Computed values

monoclinic Zr₂HfS₂Se₂Te₂ (C2) was studied in r2SCAN+rVV10 (remark: doubtful: it includes the strain energy of another functional's geometry), where its energy of mixing ΔE_mix (reference states: Hf₃S₂Se₂Te₂ and Zr₃S₂Se₂Te₂, both in space group C2) equals 0.779 meV/atom.
Within PBE+D3, 2H β-gallium(II) selenide (remark: doubtful: it includes the strain energy of another functional's geometry) is found to have a ΔH_f of -0.59 eV/atom. When GaSe (P-6m2) is measured, the formation enthalpy is -159 kJ/mol (298 K).
The (110) surface of TiVSi4 (F222) (6.1 Å film) was studied in PBE, where its surface energy equals 2.34 J/m^2.
Within r2SCAN+D3(BJ), a sheet of NbMoSe4 (Cm) (1 layer) is found to have an E_vac − E_F of 5.65 eV.
Within PBE, the neutral O vacancy (Vac_O) (next to 2 Hf and 1 V) in orthorhombic VHfO₄ (Cmmm) (24-atom supercell) (remark: doubtful) is found to have a maximum local spin moment of 1.251 μ_B.
Fe8SeSTe6 (Amm2) was studied in LDA, where its density of electronic states g(E) within roughly 0.4 eV on either side of the Fermi level equals 0.924 states/eV per atom, its spin polarization around the Fermi energy equals -10.17 % and its maximum local spin moment equals 1.779 μ_B.
Within PBE+D3(BJ), a neutral single vacancy (V_Se) in trigonal elemental selenium (P3₁21) (27-atom supercell) (remark: doubtful: the moment doesn't fit the electron count, so bands are partly filled on this k-mesh) is found to have a M_tot per cell of 0.522 μ_B and a maximum local spin moment of 0.071 μ_B.
Within r2SCAN+rVV10, monoclinic HfSSe (P2₁/m) is found to have a calculated E_g of 0.83 eV.
Within PBE+D3(BJ), a sheet of VSnS3Se (P21/m) (1 layer) is found to have a ΔH_f of -0.50 eV/atom.
Within PBE, monoclinic Ti₂Hf(1 1 0) (C2/m) (8.8 Å thick) is found to have a surface energy of 1.81 J/m^2.
trigonal MoNbN₂ (P3m1) was studied in r2SCAN, where its density of electronic states g(E) within roughly 0.2 eV on either side of the Fermi level equals 0.311 states/eV per atom.
wurtzite aluminium phosphide(101̄0) (P6₃mc) (6.7 Å thick) was studied in optB88-vdW (remark: doubtful: it includes the strain energy of another functional's geometry), where its surface energy equals 0.98 J/m^2.